Simulation summary

Within GFN1-xTB (tight binding), LiCuTi4S8 in F-43m (+1% uniaxial strain along [111]) is found to have an average DOS within approximately ±0.4 eV of the Fermi level of 0.923 states/eV per atom, an E_strained − E_unstrained of 0.508 meV atom⁻¹ and a uniaxial tensile stress (negative in compression) of 0.860 GPa.
trigonal LaYbAl2O6 in #164 was studied in MACE-MPA-0 (machine-learned potential), where its second-order elastic constant C44 equals 63.99 GPa.
triclinic InAl2GaP3Sb in #1 (fixed InAl2GaAs3Sb cell) was studied in DFT (PBEsol), where its average electron effective mass equals 0.07 m0.
Within DFT (PBE), rhombohedral YSc2Al2N5 in #160 (remark: doubtful: it includes the strain energy of another functional's geometry) is found to have a formation energy of -1.69 eV per atom.
orthorhombic CdSnO3 was studied in PBE+rVV10L (remark: doubtful: it includes the strain energy of another functional's geometry), where its formation energy equals -1.51 eV per atom.
Within DFT (PBE), orthorhombic InSb in #71 is found to have a calculated energy gap of 0.00 eV. As measured, InSb (zinc blende, F-43m) has a band gap of 0.17 eV (300 K, FTIR transmittance).
Within DFT (PBEsol), zinc-blende GeC is found to have a second-order elastic constant C44 of 192.7 GPa, a Voigt-Reuss-Hill Poisson ratio ν_VRH of 0.178, an empirically predicted hardness HV of 22.91 GPa, an isotropic aggregate VP of 8.091 km s⁻¹, a polycrystalline transverse sound velocity of 5.066 km s⁻¹ and a θD from the mean sound velocity of 727.9 K.
A sheet of MgCdCl4 (+1% uniaxial strain in its plane, at right angles to a shortest lattice vector) was studied in HSE06@PBE, where its calculated minimum direct band gap equals 5.811 eV.
rock-salt BaS (-2% uniaxial deformation along [001]) was studied in DFT (PBE), where its static dielectric constant equals 14.8. In experiments on unstrained BaS (Fm-3m), the static permittivity is 11.3.
V2Nb3Ta2C7 in R3m (-2% uniaxial strain along [0001]) was studied in r2SCAN meta-GGA, where its calculated energy gap equals 0.00 eV.
In3GaAl4O12 in R3 (at 20 GPa) was studied in DFT (PBEsol), where its mean atomic volume equals 9.1 Å³ per atom.
orthorhombic CoNiGeSi in #25 (+0.8% uniaxial deformation along [001]) was studied in DFT (PBE) (remark: doubtful: it relaxed to a cell whose proportions differ from the given one's by over 8%), where its mean atomic volume equals 12.4 Å³ per atom.